Calculated properties

## AlB2-type ZrB$_2$
DFT-LDA results
average DOS within approximately ±0.4 eV of the Fermi level: 0.092 states/eV per atom

## Ta (space group Im-3m)
DFT-LDA results
average volume per atom: 17.2 A^3/atom
observed: volume = 18.01 Å³/atom (diffraction)

## InGa2N3 (space group I-4m2)
GGA-PBEsol results
incompressibility: 167 GPa

## rock-salt HfN (space group Fm-3m), +1.6% uniaxial strain along [110]
GGA-PBE results
average volume per atom: 11.7 A^3/atom
observed: unstrained HfN (Fm-3m): volume = 11.53 Å³/atom (diffraction)

## c-BAs
GGA-PBE results
calculated smallest valence-to-conduction band gap at the same k-point: 3.328 eV
observed: smallest direct gap = 4.12 eV (298 K, ellipsometry)

## Hf$_4$CN$_2$ (space group I4/mmm, #139)
GGA-PBEsol results
average volume per atom: 13.3 A^3/atom

## defect chalcopyrite ZnGa2Te4 (space group I-4)
GGA-PBE results
harmonic mean of the directional hole effective masses: 0.209 m0

## rutile MgF$_2$, uniaxially strained by -1% along [001]
PET-MAD-S 1.6 (machine-learned potential) results
isotropic average of the lattice thermal conductivity tensor at 300 K: 23.33 W m⁻¹ K⁻¹
lattice thermal conductivity perpendicular to the c axis at 300 K: 19.06 W m⁻¹ K⁻¹
lattice thermal conductivity in the c direction at 300 K: 31.86 W m⁻¹ K⁻¹
direction-averaged lattice contribution to the thermal conductivity at 300 K with every element isotopically pure: 23.70 W m⁻¹ K⁻¹
observed: unstrained MgF2 (P42/mnm): thermal conductivity = 14.6 W/(m K) (329 K), thermal conductivity = 21 W/(m K) (single crystal, in the basal plane), thermal conductivity = 30 W/(m K) (single crystal, along c)